Calculated properties

At the r2SCAN+D3(BJ) level, a neutral Zr monovacancy in ordered Hf0.5Zr0.5S1.5Te0.5 [No. 164] (cell size N_atoms = 36) shows an average DOS within approximately ±0.4 eV of the Fermi level of 0.145 states/eV per atom. At the SevenNet-l3i5 (machine-learned potential) level, ScZr2Fe intermetallic [No. 62] shows a formation energy per atom of -0.13 eV per atom. At the HSE06 level, the (101) surface of YTi2Rh3 intermetallic [No. 123] (8.8 Å thin film) shows a work function of 3.52 eV. At the rev-vdW-DF2 level, Rh4PdAl5 intermetallic [No. 123] shows an average DOS within approximately ±0.2 eV of the Fermi level of 0.260 states/eV per atom. According to HSE06, ordered Pd2Al0.5Ga0.5S3 [No. 1] (remark: doubtful) has a calculated energy band gap of 0.29 eV. At the SCAN+rVV10 level, the (100) surface of Sr2MgSb2 [Cmc21] (7.1 Å film) shows a calculated energy band gap of 0.50 eV. At the r²SCAN level, the (110) surface of Ti4IrCu [P4/mmm] (6.4 Å film) shows a surface energy σ of 2.20 J m⁻². According to r²SCAN, the strontium osmium rhodium oxide Sr2OsRhO6 [No. 148] has a formation energy per atom of -1.99 eV per atom. According to r²SCAN, the (110) surface of Ti5Pd intermetallic [No. 123] (4.1 Å thin film) has a mean NN distance of 2.643 angstrom, a geometric slab thickness excluding atomic radii of 1.982 angstrom and a shortest interatomic distance of 2.598 angstrom. At the HSE06 level, the (100) surface of FePdNi4 intermetallic [No. 12] (7.5 Å thin film) shows a work function of 4.13 eV. According to ωB97X, a neutral Sb-on-Al antisite (next to 1 As and 3 Sb) in GaAl2AsSb2 [Cm] (36-atom cell) has a calculated energy gap between occupied and unoccupied states of 4.012 eV. According to r²SCAN, Ti-site Sc (site 1 of 2) in titanium molybdenum carbide Ti4MoC5 [No. 166] (site fraction 1/16) has an average DOS within approximately ±0.4 eV of the Fermi level of 0.224 states/eV per atom. According to r²SCAN, the silver aluminum telluride Ag2AlTe3 [No. 9] has an a-axis lattice constant of 7.717 angstrom, a length of lattice vector b of 13.46 angstrom and a cell parameter along the c axis of 7.545 angstrom. According to rVV10, SbGaTe3 [No. 11] has an atomic volume of 34.3 Å3/atom. According to r2SCAN+SOC, Ge-site vanadium in titanium germanide Ti5Ge3 [No. 193] (site fraction 1/12) has an average DOS within approximately ±0.4 eV of the Fermi level of 0.744 states/eV per atom. At the rev-vdW-DF2 level, Ti-site Na in ordered Zr0.5Ti0.5Se2 [No. 10] (Na doping level: 12.5%) shows an average DOS within approximately ±0.4 eV of the Fermi level of 0.280 states/eV per atom. In experiments on TiS2 (P-3m1), the band gap is 0.3 eV (give or take 0.1, an indirect gap, at an unstated temperature, by angle-resolved photoemission, on a nearly stoichiometric sample). According to HSE06+D3(BJ), Ti-site Na in 1T-TiS2 (site fraction 1/9) has a calculated largest energy gap near the Fermi level of 0.798 eV and a calculated energy gap between occupied and unoccupied states of 0.000 eV. According to r2SCAN+rVV10, the (100) surface of Ti4Nb4Zn [I4/mmm] (4.7 Å film) has an average DOS within approximately ±0.2 eV of the Fermi level of 1.242 states/eV per atom. According to r2SCAN+D3(BJ)-ATM, K-site Rb in potassium hafnium tantalum oxide K2HfTaO6 [No. 225] (site fraction 1/8) has an energy of substitution of 0.35 eV. According to MACE-MPA-0+D3(BJ) (machine-learned potential), a neutral B monovacancy in dolomite-type CaB2SnO6 (vs. pure elements, 40 atoms/cell) has an energy of formation of 9.95 eV. According to HSE06, a neutral Nb monovacancy in Nb2Pd9Bi intermetallic [No. 123] (cell size N_atoms = 24) has an average DOS within approximately ±0.4 eV of the Fermi level of 0.302 states/eV per atom. According to WC, the (010) surface of Mn2Fe2Co intermetallic [No. 69] (3.9 Å thin film) has a work function of 4.73 eV. At the rev-vdW-DF2 level, CrSb3SeS7 [R3m] shows an average DOS within approximately ±0.4 eV of the Fermi level of 0.308 states/eV per atom, a spin polarization P close to the Fermi level of -7.58 %, a maximum spin magnetic moment on a single atom of 2.097 Bohr magnetons and a ΔH_mix relative to CrSb3S8 (R-3m) and CrSb3Se8 (R-3m) of 1.299 meV/atom. According to SOGGA, Nb-site Mo (3-fold site) in niobium aluminum carbide Nb4AlC3 [No. 194] (Mo doping level: 12.5%) has an average DOS within approximately ±0.4 eV of the Fermi level of 0.362 states/eV per atom.